compound & space group & system & method & remark & result & observed \\
\hline
Ba2CoAuN & P4/mmm, tetragonal & - & HSE06 hybrid DFT & - & lowest zone-center optical phonon frequency (negative if imaginary) 41.22 cm^-1 & - \\
Cd3Zn2Se4Te & Cm & at 2 GPa & HSE06 hybrid DFT & - & maximum distance from Se to its first-shell neighbors 2.644 Å; dilatation ΔV/V -3.524 % & - \\
zincblende magnesium selenide & - & - & PET-OMAD-S (machine-learned potential) & - & bulk modulus B0 44 GPa & MgSe (Fm-3m): bulk modulus 62.8 GPa (powder, energy-dispersive X-ray diffraction under pressure) \\
Al4Pb & I4/m & - & PET-OMat-S (machine-learned potential) & without LO-TO splitting & highest-frequency Γ mode without LO–TO splitting 229 cm^-1 & - \\
CaCu2AgZn2 & P-3m1, trigonal & - & r2SCAN meta-GGA & - & electronic DOS in a window of about ±0.2 eV centered on the Fermi energy 0.375 states/eV per atom & - \\
As2SeSBr2 & Pm & - & rVV10 & - & average volume per atom 26.6 Å³ per atom & - \\
ZrTa2Rh9 & P-3m1, trigonal & - & DFT-LDA & doubtful: it includes the strain energy of another functional's geometry & formation energy referenced to the Pm-3m phases of TaRh3 and ZrRh3 -5.903 meV atom⁻¹ & - \\
Pb2SnSTe2 & P3m1, trigonal & - & DFT (PBEsol) & - & average volume per atom 29.8 Å³ per atom & - \\
SrZr2Pt2 & I4/mmm, tetragonal & - & HSE06 hybrid DFT & - & electronic DOS in a window of about ±0.2 eV centered on the Fermi energy 0.448 states/eV per atom & - \\
LiSbO2 & C2/c, monoclinic & - & DFT (PBEsol) & - & lowest zone-center optical phonon frequency (negative if imaginary) 109.1 cm^-1; direction-averaged optical dielectric constant 4.238; polarization-averaged long-wavelength refractive index 2.059 & - \\
Li2PdAl & F-43m, cubic & - & HSE06 hybrid DFT & - & electronic DOS in a window of about ±0.2 eV centered on the Fermi energy 0.318 states/eV per atom; Fermi-surface average of vF 9.930 10⁵ m/s & - \\
ordered GeS1.5Te0.5 & Pmn21, orthorhombic & - & HSE06 hybrid DFT & - & theoretical energy band gap 0.00 eV & - \\